Calculated properties

formula; space group; case; theory; remark; result; expt.
Zr₄CN₃; #221; -; MACE-MPA-0 (machine-learned potential); -; bulk modulus B_0 246 GPa; -
CsCl-type FeAl; -; (110) face, 8.0 Å thick layer; PET-OMat-S (machine-learned potential); -; γ_surf 1.8 J/m2; -
In2SeS; R3m; sheet, 1 layer; LDA; doubtful: it includes the strain energy of another functional's geometry; formation energy from the elements -0.5 eV/atom; -
LaCuO₂; -; (11-20)-oriented slab, approximately 8 Å thick, with In on the outermost La sites; PBE; -; calculated E_gap 1.3 eV; -
HfGe2TiO8; Pmm2; Cl substituting for O (site 4 of 8), 6.25% Cl; LDA; -; "calculated widest DOS gap near the Fermi level E_F 1.334 eV; calculated energy separation between the highest filled and lowest empty states 0.000 eV"; -
NbPBr; P-6m2; neutral Nb vacancy (next to 6 Br), under -0.75% of biaxial strain in the (0001) plane, 24-atom cell; r2SCAN+rVV10; -; density of states within about 0.4 eV of the Fermi energy 0.544 states/eV per atom; -
1T-PtSSe; -; isolated sheet, 2 ML; PBE+D3(BJ); -; cleavage energy 0.7 J/m2; -
stibnite Sb2S3; Pnma; sheet, 3 layers; HSE06@PBE; -; calculated min. direct gap 2.054 eV; bulk Sb2S3 (Pnma): smallest direct gap 1.72 eV (single crystal, optical absorption)
ordered CdS₀.₅Se₀.₅; #129; (100) face, 4.0 Å thick layer; PET-OMat-S (machine-learned potential); -; γ_surf 0.3 J/m2; -
ordered In₀.₅Ga₀.₅P₀.₅Sb₀.₅; #25; point defect Ge_{Sb}, 12.5% Ge substitution; LDA; -; calculated energy separation between the highest filled and lowest empty states 0.000 eV; -
Au₂AgSn₃; #187; -; PBEsol; -; cell volume per atom 22 A^3/atom; -
ordered FeSe₀.₅Te₀.₅; #129; isolated sheet, 2 ML; PBE+D3(BJ); -; net magnetization 0.9 μB/atom; -
AgTlSe₂; #160; -; PBEsol; -; cell volume per atom 28 A^3/atom; AgTlSe2 (P-31m): volume 28.01 Å³/atom (diffraction)
CoNiSi4; P4/mmm; Pt substituting for Ni, 1 in 4; PBEsol; -; density of states within about 0.4 eV of the Fermi energy 0.202 states/eV per atom; -
In₂AlP₃; #164; -; revTPSS; -; density of states within about 0.4 eV of the Fermi energy 0.409 states/eV per atom; -
ordered Ga₀.₅Al₀.₅P₀.₇₅As₀.₂₅; #8; (010) face, 3.9 Å thick layer; HSE06@PBE; -; IP 6.2 eV; -
A15 Nb₃Ge; -; point defect Sb_{Ge}, site fraction 1/8; PET-OMat-S (machine-learned potential); -; substitution energy E_sub 0.2 eV; -
ordered Sc₀.₅In₀.₅N; #59; (010) face, 6.9 Å thick layer; PBEsol; -; electron affinity (EA) 2.9 eV; -
Mg₂ZnCl₆; #12; isolated sheet, 2 ML; PBE+D3(BJ); -; IP 8.0 eV; -
VWSi₄; #12; -; PET-OMAD-S (machine-learned potential); -; "G_VRH 153.6 GPa; Young's modulus (Voigt–Reuss–Hill average) 364.9 GPa; Poisson's ratio ν_H in the Hill approximation 0.188; v_L (polycrystal) 7.343 km/s; transverse wave speed c_T in a polycrystalline solid 4.551 km/s; Debye temperature from elastic constants 636.0 K"; -
ordered In₀.₅Ga₀.₅P₀.₅As₀.₅; #160; -; SevenNet-l3i5+D3(BJ) (machine-learned potential); -; cell volume per atom 24 A^3/atom; -
Ba₂ZnMoO₆; #225; point defect N_{O}, site fraction 1/24; r2SCAN+D3(BJ); doubtful; total spin moment per cell 1 μ_B; -
LaCoAl₄; #51; (001) face, 20.8 Å thick layer; PET-OMat-S (machine-learned potential); -; γ_surf 0.9 J/m2; -
Mo₆IrPt; #200; point defect Cu_{Pt}, site fraction 1/4; PBEsol; -; "cell length a 4.940 Å; mean dopant–neighbour distance over the 12 closest atoms 2.718 Å; volume change per atom -0.695 %"; -
ordered ScSbSe₂Te₀.₅S₀.₅; -; isolated sheet; PBEsol; -; calculated E_gap 0.9 eV; -
vacancy-ordered double perovskite Rb2WCl6; Fm-3m; neutral Rb interstitial, 36-atom cell; r2SCAN; doubtful: the average over energy may be far from the value at the Fermi level itself, and can even change the other way; density of states within about 0.4 eV of the Fermi energy 0.799 states/eV per atom; -
NiFe; #166; -; PBE; -; "cell length a 2.519 Å; lattice constant c 12.39 Å; mass density 8.384 g/cm³; average nearest-neighbor distance ⟨d_NN⟩ 2.519 Å; smallest interatomic separation 2.519 Å"; NiFe (tetrataenite, P4/mmm): density 8.275 g/cm³ (calculated from cell)
PbSi₂Ge₃; #156; -; AM05; -; density of states within about 0.4 eV of the Fermi energy 0.161 states/eV per atom; -
WMoS3Te; P3m1; Sb substituting for Te, 1 in 4; PBE; doubtful: the moment doesn't fit the electron count, so bands are partly filled on this k-mesh; "total spin moment per cell 0.614 μ_B; highest spin moment of any atom 0.092 μ_B"; -
BaSrZr2O6; Cmmm; -; SevenNet-l3i5 (machine-learned potential); -; formation energy from the elements -3.2 eV/atom; -
ordered Ga₀.₅Al₀.₅N; #156; (11-20) face, 9.4 Å thick layer; revPBE; doubtful: it includes the strain energy of another functional's geometry; γ_surf 2.0 J/m2; -
ScTaN₂; #194; point defect C_{N}, site fraction 1/16; r2SCAN; -; "cell length a 3.075 Å; lattice constant c 10.61 Å; mean dopant–neighbour distance over the 6 closest atoms 2.208 Å; volume change per atom 0.576 %"; -